First-principles data

We ran GGA-PBEsol on a (100) surface slab of InAu₂Ni (thickness ≈ 8 Å, indexed as {110} in the underlying tetragonal cell) and found that its cell length a is 4.036 Å, its b lattice parameter is 7.903 Å, its mean nearest-neighbor separation is 2.722 Å and its thickness t measured between outermost atomic centres is 6.601 Å.

When the (0001) HfRb₂Cl₆ surface in R-3, No. 148 (11.6 Å thin film) is calculated with HSE (remark: doubtful: it includes the strain energy of another functional's geometry), the surface energy σ is 0.05 J/m2.

When ordered Cd₀.₅Hg₀.₅BeTe₂ in I-42m, No. 121 is calculated with GGA-PBEsol (remark: doubtful), the static dielectric constant κ is 12.8.

In the lab, CuGeO3 (Pmma) shows a band gap of 3.5 eV (orthorhombic chain germanate, optical absorption). When orthorhombic CuGeO₃ is calculated with HISS (remark: not the ground state), the calculated largest energy gap near the Fermi level is 4.350 eV, the calculated energy of the lowest unoccupied state relative to the highest occupied state is 4.350 eV and the largest on-site spin moment is 0.800 μB.

We ran HSE06+D3(BJ) on TaZrHfTiSe₈ in P2/m, No. 10 and found that its cell volume per atom is 21.9 Å^3/atom.

We ran DFT-LDA on a neutral Rh vacancy in Ca2IrRh3 in R-3m (24-atom cell, from the pure elements) (remark: doubtful: it includes the strain energy of another functional's geometry) and found that its defect formation energy is 1.88 eV.

When NbFe in Pm-3m is calculated with DFT-LDA, the total magnetic moment per atom is 0.47 μ_B/atom.

We ran GGA-PBEsol on Zn₅La₄Ca in P4/mmm, No. 123 and found that its average DOS within approximately ±0.2 eV of the Fermi level is 0.877 states/eV per atom.

We ran DFT-LDA on NiMo₃ in Pm-3n, No. 223 and found that its average DOS within approximately ±0.4 eV of the Fermi level is 1.101 states/eV per atom.

We ran GGA-PBEsol on a neutral Ga vacancy (site 6 of 6) in InGa6P7 in R3m (42-atom cell, from the pure elements) (remark: doubtful) and found that its defect formation energy is 4.29 eV.

We ran PET-OMAD-S (machine-learned potential) on the (100) In₂Ti₅Sb surface in I4/mmm, No. 139 (10.4 Å thin film) and found that its surface energy σ is 1.39 J/m2.

When a 2D sheet of Sn₄MoS₁₀ in C2/m, No. 12 (2L) is calculated with rVV10, the total magnetic moment per atom is 0.06 μ_B/atom.

We ran HSE12s on RuZr₆Se₂ in P-62m, No. 189 and found that its single-crystal elastic constant C33 is 196.4 GPa, its single-crystal elastic constant C44 is 85.19 GPa, its highest Γ-point phonon frequency of the simulation cell is 240.7 cm^-1, its Poisson's ratio (Hill) is 0.281, its aggregate compressional wave velocity VP is 5.410 km s⁻¹ and its aggregate shear-wave velocity VS is 2.986 km s⁻¹.

When iridium incorporated on the tungsten sublattice (Ir_W) in α-WO₃ in P4/nmm, No. 129 (1-in-8 replacement) is calculated with r²SCAN (remark: doubtful: the moment doesn't fit the electron count, so bands are partly filled on this k-mesh), the total magnetic moment per cell is 2.849 μB and the largest on-site spin moment is 1.193 μB.

We ran HSE on the (010) Cu₃Ba₂O₅ surface in Immm, No. 71 (5.9 Å thin film) and found that its average DOS within approximately ±0.2 eV of the Fermi level is 0.266 states/eV per atom.

In the lab, bulk CdS (hexagonal, P63mc) shows a band gap of 2.42 eV. We ran HSE12s on the (11-20) CdS surface in R3m, No. 160 (10.3 Å thin film) and found that its calculated smallest direct gap is 2.744 eV.

When Ba₂OHI in C2/m, No. 12 is calculated with r²SCAN, the calculated electronic band gap is 3.36 eV.

When a (001) surface slab of AgRbS₃ (thickness t ≈ 10 Å (ordered-cell indices)) is calculated with r²SCAN, the calculated smallest direct gap is 1.655 eV.

We ran GGA-PBEsol on carbon incorporated on the nitrogen sublattice (C_N) (next to 5 Hf and 1 Ti) in TiHf₂N₃ in P2₁/m, No. 11 (1-in-12 replacement) and found that its average DOS within approximately ±0.4 eV of the Fermi level is 0.345 states/eV per atom.

When a (110) surface slab of ZnRhRuTi (about 8 Å thick, with palladium in place of the outermost rhodium) is calculated with vdW-DF-cx (remark: doubtful), the average DOS within approximately ±0.2 eV of the Fermi level is 0.575 states/eV per atom.

We ran GGA-PBEsol on the (001) surface of AuSbS2 in P-1 (11.9 Å film) and found that its E_vac − E_VBM is 5.60 eV.

When Mg2Cd4Y3Ag3 in Imm2 is calculated with r²SCAN, the average DOS within approximately ±0.4 eV of the Fermi level is 0.401 states/eV per atom, the Hill-averaged shear modulus GH is 25.60 GPa, the VRH-averaged elastic modulus E is 67.95 GPa, the energy of mixing ΔE_mix (reference states: Mg₂YAg and Cd₂YAg, both in space group F-43m) is 12.75 meV atom⁻¹, the Poisson's ratio (Hill) is 0.327 and the aggregate compressional wave velocity VP is 3.780 km s⁻¹.

When the (010) AuSrSbSe₃ surface in P2₁/m, No. 11 (4.0 Å thin film) is calculated with GGA-PBEsol, the calculated electronic band gap is 0.00 eV.

When a neutral oxygen vacancy (V_O) (site 1 of 4) in NiLiSO₄F in P-1, No. 2 (cell size N_atoms = 32) is calculated with PBEsol+U, the total magnetic moment per cell is 0.000 μB and the largest on-site spin moment is 1.790 μB.